DFT results

When Sn2S3 (space group P21/m, monoclinic) is calculated with rVV10, the mean atomic volume is 24.9 Å³/atom. Experimentally, Sn2S3 (Pnma) has a volume of 23.34 Å³/atom (diffraction). When TaPt (space group Pmma) is calculated with r2SCAN, the mean atomic volume is 16.1 Å³/atom. We ran SevenNet-0 (machine-learned potential) on beta-AgGaO2 and found that its mean atomic volume is 14.2 Å³/atom. Measurements on it find a volume of 13.59 Å³/atom (293 K, diffraction). When NiO2F (space group C2221, orthorhombic) is calculated with PBEsol, the mean atomic volume is 9.4 Å³/atom. When Ti2NbFe (space group Cmmm) is calculated with r2SCAN, the mean atomic volume is 15.2 Å³/atom. We ran r2SCAN+SOC on Hf2RuZn (space group P4/mmm, tetragonal) and found that its mean atomic volume is 17.3 Å³/atom. When Zn6Se5Te (space group P31m, trigonal) is calculated with PET-OMAD-S (machine-learned potential), the mean atomic volume is 23.3 Å³/atom. When ZnCd4S5 (space group I-4, tetragonal) is calculated with PET-MAD-S 1.6 (machine-learned potential), the mean atomic volume is 24.1 Å³/atom. When Fe4Co3 (space group R-3m) is calculated with r2SCAN, the mean atomic volume is 11.4 Å³/atom. When ZrTaN3 (space group Pnma, orthorhombic) is calculated with PET-OMAD-S (machine-learned potential), the mean atomic volume is 10.5 Å³/atom. When Si2GeSn (space group P2/m, monoclinic) is calculated with rSCAN, the mean atomic volume is 24.2 Å³/atom. We ran r2SCAN+D4 on LiCl (space group P42/mnm, tetragonal) and found that its mean atomic volume is 21.0 Å³/atom. In the lab, LiCl (Fm-3m) shows a volume of 17.00 Å³/atom (diffraction). We ran PET-OMat-S (machine-learned potential) on ZrMoGe (space group Pnma, orthorhombic) and found that its mean atomic volume is 17.6 Å³/atom. We ran PBEsol on Sn2HgO2Cl2 (space group C2/m) and found that its mean atomic volume is 21.2 Å³/atom. We ran HSE06 on Cd3HgS2Te2 (space group P3m1, trigonal) and found that its mean atomic volume is 30.3 Å³/atom. When Fe2Co3Pt3Ni4 (space group P-1, triclinic) is calculated with r2SCAN, the mean atomic volume is 12.2 Å³/atom.